κ-Co3AlC (space group Pm-3m)
functional: PBE
average volume per atom: 10.3 Å³ per atom

platinum disulfide, sheet
functional: PBE
electron affinity χ: 4.62 eV

Zn2CdTe3 (space group No. 20), +0.75% (100) biaxial strain
functional: revPBE+D3
conduction-band effective mass: 0.09 mₑ

InAlO3 (space group R-3c)
functional: MACE-MPA-0 (machine-learned potential)
elastic tensor component C44: 77.74 GPa
Hill-averaged Poisson ratio: 0.370
speed of sound (longitudinal, polycrystalline): 6.278 km s⁻¹
speed of sound (shear waves, polycrystal): 2.848 km s⁻¹
Debye temperature (elastic): 440.0 K

Ti3CN2 (space group No. 71)
functional: PBE
distance from Ti to its farthest first-shell neighbor: 2.161 Å

YAlO3 (space group Imma), -2% biaxial strain in the (001) plane
functional: PBEsol
conduction-band effective mass: 0.78 mₑ

hcp Re (space group P63/mmc)
functional: PBE
remark: doubtful
average v_F: 4.999 10⁵ m/s

ZrSi2O6 (space group No. 21), +1% strain applied along the [100] axis
functional: PET-OMAD-S (machine-learned potential)
average volume per atom: 17.2 Å³ per atom

L12 AgCu3, -1% (001) biaxial strain
functional: EAM (force field)
lowest zone-center optical phonon frequency (negative if imaginary): 124.8 1/cm

2H-silicon carbide, +2% (0001) biaxial strain
functional: PET-OMAD-S (machine-learned potential)
strain-induced change in total energy: 14.95 meV per atom
mean in-plane normal stress in the tension-positive convention: 11.04 GPa

Bi6TeSe5 (space group No. 156), -0.5% (0001) biaxial strain
functional: GFN1-xTB (tight binding)
strain-induced change in total energy: 0.302 meV per atom
mean in-plane normal stress in the tension-positive convention: -0.338 GPa

m-hafnium oxide, -1% (001) biaxial strain
functional: PBE
distance from O to its farthest first-shell neighbor: 2.282 Å
strain perpendicular to the (001) plane: 0.933 %

Zr4CAs4 (space group No. 139), +1.5% (001) biaxial strain
functional: PBEsol
lattice constant a: 4.709 Å
c-axis length: 21.14 Å
mass density: 4.794 g/cc
mean NN distance: 2.516 Å
shortest Zr–neighbor distance in the first coordination shell: 2.354 Å
distance from Zr to its farthest first-shell neighbor: 2.610 Å

TiMoAlC (space group P-3m1), at 4 GPa
functional: PET-OMat-S (machine-learned potential)
average volume per atom: 13.3 Å³ per atom

η2-CuAl (space group No. 12), +1.2% (001) biaxial strain
functional: EAM (force field)
average volume per atom: 13.6 Å³ per atom
observed: unstrained CuAl (C2/m): volume = 14.03 Å³/atom (diffraction)

LiBiPb2O6 (space group R3)
functional: MACE-MPA-0 (machine-learned potential)
elastic tensor component C44: 37.22 GPa
Hill-averaged Poisson ratio: 0.285
speed of sound (longitudinal, polycrystalline): 3.872 km s⁻¹
speed of sound (shear waves, polycrystal): 2.123 km s⁻¹
Debye temperature (elastic): 289.3 K

SnSiGe2 (space group R3m)
functional: LDA+SOC
remark: doubtful: it includes the strain energy of another functional's geometry
formation energy per atom: 0.08 eV per atom

Hf2PbBaO6 (space group No. 8)
functional: GW (G0W0 from PBE)
theoretical energy band gap: 4.50 eV

PdAgCo2 (space group No. 187), +1.6% strain applied along the [1-100] axis
functional: EAM (force field)
average volume per atom: 13.8 Å³ per atom

CaSrAsI (space group No. 25)
functional: LAK
conduction-band effective mass: 0.32 mₑ

In2PAs (space group P-4m2)
functional: LDA
remark: doubtful
G_VRH: 28.94 GPa
Young's modulus E in the Hill approximation: 75.20 GPa
elastic tensor component C11: 107.5 GPa
elastic tensor component C12: 31.13 GPa
elastic tensor component C13: 49.19 GPa
elastic tensor component C33: 87.72 GPa

Cr2Hg4As3I3 (space group No. 6), without spin polarization
functional: PBE
density of states within about 0.4 eV of the Fermi energy: 0.903 states/eV per atom

NbTaNa2O6 (space group No. 83)
functional: SevenNet-l3i5 (machine-learned potential)
bulk modulus K: 129 GPa

manganese selenide, sheet, constrained to the FeSe lattice
functional: LDA
remark: doubtful
density of states within about 0.2 eV of the Fermi energy: 0.589 states/eV per atom
spin polarisation near the Fermi level: -5.07 %

Co3Ir4Ru (space group No. 3)
functional: PET-OMat-S (machine-learned potential)
bulk modulus K: 224 GPa

baddeleyite-type NbNO (space group P21/c), +1.5% uniaxial strain along [001]
functional: PBE
theoretical E_g^dir: 1.809 eV
observed: NbNO (P21/c): optical gap = 2.1 eV (at an unstated temperature, on a film)

α-tantalum hemicarbide (space group No. 164), +2.4% (0001) biaxial strain
functional: LDA
average volume per atom: 13.8 Å³ per atom
observed: unstrained Ta2C (P-3m1): volume = 13.77 Å³/atom (293 K, diffraction)

beta-gallium nitride, under 3 GPa pressure
functional: PBEsol
conduction-band effective mass: 0.16 mₑ
observed: GaN (zincblende, F-43m) at ambient pressure: electron mass = 0.15 m_e (band edge)

NbLi2Se2 (space group No. 115), ordering with P-4m2 symmetry, 33% of pairs unlike
functional: MS2
remark: doubtful: it includes the strain energy of another functional's geometry
E_rel (reference: P-4m2 ordering, 67% unlike pairs): 26.32 meV per atom

YSc4N5 (space group No. 71)
functional: LDA
remark: doubtful: it includes the strain energy of another functional's geometry
formation energy per atom: -2.22 eV per atom

Cu5Pt (space group No. 164)
functional: revPBE
density of states within about 0.2 eV of the Fermi energy: 0.329 states/eV per atom

InNa5Ge2 (space group No. 11)
functional: MACE-MPA-0 (machine-learned potential)
average volume per atom: 28.4 Å³ per atom